Computed values

Within DFT-LDA, TaNbN2 (space group Pmm2) is found to have a distance from nitrogen to the furthest atom in its first coordination sphere of 2.222 angstrom.

Within PET-OMAD-S (machine-learned potential), YSc₂Al₂N₅ (space group R-3m) (R3m order with 40% unlike pairs) is found to have an average volume per atom of 10.6 Å3/atom.

WReS₂Te₂ (space group P-6m2) was studied in PBE+D3(BJ), where its ρ equals 9.163 g cm⁻³, its average nearest-neighbor distance ⟨dNN⟩ equals 2.558 angstrom, its lattice parameter along the a axis equals 3.379 angstrom, its lattice constant c equals 12.64 angstrom and its average distance from the Re site to its 6 nearest neighbors equals 2.409 angstrom.

Within GGA-PBE, LaNi₃In₂ (space group P-62m) is found to have a maximum local spin moment of 0.000 μ_B.

Within PBE+D3(BJ), WMoS₂Te₂ (space group P-6m2) (+4.5% biaxial strain in the (0001) plane) is found to have an average volume per atom of 21.9 Å3/atom.

YIn₂N₃ (space group P-3m1) was studied in GGA-PBE, where its ρ equals 7.332 g cm⁻³, its average nearest-neighbor distance ⟨dNN⟩ equals 2.387 angstrom, its lattice parameter along the a axis equals 3.408 angstrom, its lattice constant c equals 8.117 angstrom and its average distance from the In site to its 6 nearest neighbors equals 2.386 angstrom.

Within PET-OMat-S (machine-learned potential), Ru2IrNi (space group P3m1) is found to have a lowest optical-branch frequency at the BZ center (negative for an imaginary mode) of 102.0 cm^-1.

Within RPBE, α-GeTe (+2.4% uniaxial strain along [0001]) is found to have an energy difference ΔE with respect to the unstrained lattice of 0.661 meV atom⁻¹ and a uniaxial stress (tension positive) of 0.423 GPa.

Within GGA-PBE, CoNi₃O₄ (space group Cmmm) (+3% uniaxial strain along [001]) is found to have a net spin moment of 1.06 μ_B/atom.

Within PET-MAD-S 1.6 (machine-learned potential), TaV₃Si₃Ge (space group Pmm2) (remark: without LO-TO splitting) is found to have a maximum zone-center phonon frequency (no LO-TO splitting) of 415 cm^-1.

W₃NbS₄Te₄ (space group P3m1) was studied in PBE+D3(BJ), where its heat of formation equals -0.55 eV atom⁻¹.

NbN (space group Fm-3m) (at 10 GPa) was studied in GGA-PBE, where its lattice parameter along the a axis equals 4.378 angstrom, its ρ equals 8.463 g cm⁻³, its average nearest-neighbor distance ⟨dNN⟩ equals 2.189 angstrom, its smallest first-neighbour distance of nitrogen equals 2.189 angstrom, its distance from nitrogen to the furthest atom in its first coordination sphere equals 2.189 angstrom and its volumetric strain equals -2.997 %. Experimentally, NbN (NaCl type, Fm-3m) at ambient pressure has a = 4.394 Å (298 K). Experimentally, NbN (fcc, Fm-3m) at ambient pressure has a density of 8.47 g/cm³.

A sheet of ZrSeTe (on the lattice of MoSeTe) was studied in HSE06 hybrid DFT (remark: doubtful: this k-mesh is coarse for a metal), where its E_vac − EF equals 4.63 eV.

In₂S₃ (space group R-3c) was studied in GGA-PBE (remark: without LO-TO splitting), where its maximum zone-center phonon frequency (no LO-TO splitting) equals 319 cm^-1. As measured, In2S3 (tetragonal defect spinel, I41/amd) has a highest zone-centre phonon of 367 cm⁻¹ (Raman scattering).

Within PBE+SOC, SnSi₂ (space group Imma) (remark: doubtful) is found to have an electronic density of states near the Fermi level (within about 0.2 eV) of 0.100 states/eV per atom.

Within DFT-LDA, La₂NiTiO₆ (space group P4/mmm) is found to have an electronic density of states near the Fermi level (within about 0.2 eV) of 0.186 states/eV per atom and a spin polarization near EF of 4.40 %.